First-principles data

1. tin diselenide (SnSe2) in R-3m: HSE06+D3 mean atomic volume 27.2 Å³/atom [experiment: SnSe2 (P-3m1): volume = 25.73 Å³/atom (diffraction)]
2. Hf2CN in C2/m: r2SCAN density 13.29 g cm⁻³, mean nearest-neighbour (NN) spacing 2.271 Å, lattice constant a 10.73 Å, unit-cell parameter b 3.236 Å, cell length c 5.600 Å, angle β between the conventional lattice vectors a and c 99.99 °
3. lead iodide (PbI2) in Pnma: CHGNet 0.3.0 (machine-learned potential) mean atomic volume 48.0 Å³/atom [experiment: PbI2 (R-3m): volume = 41.84 Å³/atom (diffraction)]
4. palladium(II) fluoride (PdF2) in Pa-3: r2SCAN DOS within ~0.4 eV of E_F 0.749 states/eV per atom
5. SnSi4O9 in C2, at 3 gigapascals: MGGAC (remark: doubtful) CBM effective mass 1.34 mₑ
6. CuInSb in I4mm: rev-vdW-DF2 (remark: doubtful: it includes the strain energy of another functional's geometry) formation energy per atom 0.21 eV per atom
7. LaIrFeB2 in I-4m2: MACE-MPA-0 (machine-learned potential) (remark: without LO-TO splitting) ω_max(Γ) 627 cm-1
8. K3NaAg2SbBi in P1: PBEsol mean atomic volume 32.0 Å³/atom
9. AgTi4 in R-3m, lattice fixed to that of AgAl4: r2SCAN mean nearest-neighbour (NN) spacing 2.765 Å, Ti-site bond length averaged over the 12 nearest neighbours 2.834 Å
10. Fe3Ir8 in C2/m, sheared by +1.12% between the [001] and [010] axes: MACE-MPA-0 (machine-learned potential) E_strain 1.170 meV atom⁻¹, shear stress component 2.413 GPa
11. B4 magnesium selenide, [1-100] axis strained uniaxially by -0.75%: GW (G₀W₀@PBE) calculated E_g^dir 4.167 eV [experiment: unstrained MgSe (zincblende, F-43m): band gap = 4.0 eV]
12. aluminum tetraoxycarbide (Al4CO4) in Cmc2_1: GW (G₀W₀@r2SCAN) calculated electronic band gap 6.08 eV
13. ZrIn6 in Fm-3m: PBEsol DOS within ~0.2 eV of E_F 0.514 states/eV per atom
14. PtHg8 in I4/mmm: HSE06 formation energy per atom 0.10 eV per atom
15. KYIn2Cl6 in R3, sheared by +1.5% between the [1-100] and [0001] axes: HSE06 mean nearest-neighbour (NN) spacing 2.791 Å, shortest Cl nearest-neighbour distance 2.624 Å, maximum first-shell bond length around chlorine 2.669 Å
16. Hf4AuCdC2 in P-6m2: PBEsol formation energy per atom -0.69 eV per atom
17. Zr6Ge2N in P-31m, +1% biaxial strain in the (11-20) plane: r2SCAN+SOC DOS within ~0.2 eV of E_F 0.749 states/eV per atom
18. MnSTe in F-43m: vdW-DF-cx (remark: without LO-TO splitting) ω_max(Γ) 480 cm-1
19. MoRu5Si4 in P4/mmm: MACE-MPA-0 (machine-learned potential) lowest zone-centre optic mode frequency (negative when imaginary) 64.55 cm-1
20. LuMg2La in Fm-3m: PBEsol density 5.508 g cm⁻³, mean nearest-neighbour (NN) spacing 3.286 Å, lattice constant a 7.589 Å, Lu-site bond length averaged over the 8 nearest neighbours 3.286 Å
21. Ca8Co in Fm-3m: HSE06 mean atomic volume 39.0 Å³/atom
22. Ca5Cd in C2/m: PET-OMat-S (machine-learned potential) formation energy per atom -0.10 eV per atom
23. ZnCrSi4O10 in P4/ncc: PBEsol density 3.368 g cm⁻³, mean nearest-neighbour (NN) spacing 1.672 Å, lattice constant a 7.208 Å, cell length c 14.79 Å, Zn-site bond length averaged over the 4 nearest neighbours 2.085 Å
24. lanthanum fluoride (LaF3) in P6_3/mmc, [0001] axis strained uniaxially by -1%: GW (G₀W₀@PBEsol) calculated E_g^dir 10.76 eV, median optical transition energy 16.24 eV [experiment: unstrained LaF3 (P-3c1): optical gap = 10.1 eV (295 K, synchrotron VUV absorption edge)]